Computed values

ordered Zr0.5Ti0.5NiGe2 (No. 99)
functional: r2SCAN
average DOS within approximately ±0.2 eV of the Fermi level: 0.664 states/eV per atom

MgCu2SiS3Te (No. 8)
functional: r2SCAN
min. optical phonon freq. at Γ (imag. as negative): 66.90 cm-1

ordered SrPb2Te2.5S0.5 (No. 12), in the unit cell of Sr2Sn4Te5S
functional: DD-RSH-CAM
computed bandgap energy: 1.53 eV

NaCl-type indium arsenide
functional: r²SCAN+SOC
volume: 22.9 Å^3/atom
measured: InAs (F-43m): volume = 27.79 Å³/atom (diffraction)

Ti2WC3 (No. 38)
functional: mBEEF
remark: doubtful: it includes the strain energy of another functional's geometry
E_f: -0.10 eV/atom

La2Mn4Al3GaC2 (I4mm)
functional: PBEsol
E_f: -0.34 eV/atom

SnIn4Sb (No. 99)
functional: PBEsol
theoretical density: 7.204 g/cm^3
⟨dNN⟩: 3.040 angstrom
a: 4.332 angstrom
cell parameter along the c axis: 8.594 angstrom
average In-site bond length (first coordination sphere): 3.365 angstrom

Cd2AuNi (No. 160)
functional: r2SCAN
min. optical phonon freq. at Γ (imag. as negative): 46.24 cm-1

ordered Nb0.5Ta0.5Mo2 (No. 65), shear strain of +4.5% between the [100] and [001] directions
functional: r2SCAN
average DOS within approximately ±0.2 eV of the Fermi level: 0.418 states/eV per atom
strain energy: 16.00 meV per atom
shear stress σs: 6.823 GPa

Sc2ZnO4 (No. 227)
functional: rigid-ion Morse (force field)
longitudinal sound speed in the polycrystalline material: 7.820 km s⁻¹
transverse sound velocity vt of the polycrystalline aggregate: 4.154 km s⁻¹
ΘD (elastic): 606.3 K

HgRb2SiSe4 (No. 121)
functional: r2SCAN
E_f: -0.91 eV/atom

Ca5As8 (No. 12)
functional: PBEsol
E_f: -0.82 eV/atom

wurtzite gallium nitride (No. 186), shear strain of +1.5% between the [0001] and [1-100] directions
functional: HSE06+BSE
index of refraction n at a wavelength of 589 nm accounting for electron-hole attraction: 2.462
measured: unstrained GaN (wurtzite, P63mc): refractive index = 2.35 (at 1000 nm)

HfNb2Si2C5 (R3m)
functional: PET-OMat-S (machine-learned potential)
Voigt–Reuss–Hill shear modulus: 50.62 GPa
polycrystalline Young's modulus (Hill): 138.7 GPa
single-crystal elastic constant C11: 289.3 GPa
single-crystal elastic constant C12: 109.7 GPa
single-crystal elastic constant C13: 118.4 GPa
single-crystal elastic constant C33: 324.3 GPa

defect chalcopyrite manganese thiogallate, -3% isotropic strain within the (001) plane
functional: r²SCAN+rVV10
volume: 20.8 Å^3/atom
measured: unstrained MnGa2S4 (C2/c): volume = 20.77 Å³/atom (diffraction)

AlCuGe (No. 216)
functional: PET-OMAD-S (machine-learned potential)
single-crystal elastic constant C11: 84.78 GPa
single-crystal elastic constant C12: 99.48 GPa
single-crystal elastic constant C44: -8.12 GPa

Sc4OSe3 (No. 65)
functional: HSE06
computed bandgap energy: 0.00 eV

Pb2OSe (No. 122)
functional: PET-OMat-S (machine-learned potential)
remark: doubtful: it relaxed to a cell whose proportions differ from the given one's by over 8%
volume: 29.4 Å^3/atom

HfTa2Ru3 (P4/mmm), on the lattice of HfZr2Ru3
functional: r2SCAN
average DOS within approximately ±0.2 eV of the Fermi level: 1.223 states/eV per atom
direction-averaged Drude plasma frequency: 4.361 eV
free-carrier plasma energy in the ab plane: 4.790 eV
ωp ∥ c: 3.342 eV
ρ × λ (directional average): 9.667 10⁻¹⁶ Ω m²
resistivity–mean free path product in the basal plane: 7.959 10⁻¹⁶ Ω m²

Al2GaN3 (No. 186), P = 4 GPa
functional: PET-OMat-S (machine-learned potential)
direction-averaged lattice contribution to the thermal conductivity at room temperature: 152.8 W m⁻¹ K⁻¹
κL perpendicular to c at room temperature: 179.3 W m⁻¹ K⁻¹
lattice thermal conductivity in the c direction at room temperature: 99.81 W m⁻¹ K⁻¹
orientation-averaged phonon thermal conductivity at room temperature for isotopically pure material: 161.1 W m⁻¹ K⁻¹

AuSrH3 (No. 160)
functional: LDA
remark: doubtful: it relaxed to a cell whose proportions differ from the given one's by over 8%
bulk elastic modulus: 42 GPa

MoCuAl2 (P4/mmm)
functional: PBEsol
total magnetic moment per atom: 0.06 μB/atom

CaZn4Se4Te (Imm2)
functional: PBEsol
volume: 25.5 Å^3/atom

bcc barium, (001) in-plane biaxial strain of +3%, no out-of-plane cell relaxation
functional: PBEsol
computed bandgap energy: 0.00 eV
measured: unstrained Ba (Im-3m): band gap = 0 eV (a metal, no gap)

Cs2KNa3H4F2 (C2)
functional: r2SCAN
theoretical density: 2.844 g/cm^3
⟨dNN⟩: 2.440 angstrom
a: 6.281 angstrom
unit cell dimension b: 12.47 angstrom
cell parameter along the c axis: 6.288 angstrom
angle between the a and c axes of the conventional cell: 99.43 deg

MoSiC2 (P63mc)
functional: PBEsol
min. optical phonon freq. at Γ (imag. as negative): 76.28 cm-1

ordered TaSe0.75S1.25 (No. 156)
functional: optB88-vdW
E_f: -1.12 eV/atom

ordered MoTa0.5Nb0.5C2 (No. 47)
functional: r2SCAN
theoretical density: 9.897 g/cm^3
⟨dNN⟩: 2.194 angstrom
a: 3.128 angstrom
unit cell dimension b: 4.418 angstrom
cell parameter along the c axis: 6.239 angstrom
⟨dNN⟩ (Mo site, 6-fold coordination): 2.209 angstrom

Sn2F3I (No. 63)
functional: r2SCAN
computed Eg (direct): 2.993 eV

cubic tin(II) telluride
functional: r2SCAN
longitudinal sound speed in the polycrystalline material: 3.665 km s⁻¹
transverse sound velocity vt of the polycrystalline aggregate: 2.204 km s⁻¹
ΘD (elastic): 227.8 K
measured: longitudinal speed of sound = 3.23 km/s (298 K), transverse speed of sound = 1838 m/s, or 1.838 km/s, Debye temperature = 170.5 K (NaCl type, 4.5e+20 carriers per cm³, from elastic constants)

VAu (P4/nmm), at 4 GPa
functional: PBEsol+DMFT
maximum PM-phase persistent d-shell moment: 0.710 μB
max. instantaneous d moment: 2.046 μB
quasiparticle mass enhancement: 1.714

RhAsSe (No. 198)
functional: PBEsol
computed Eg (direct): 1.323 eV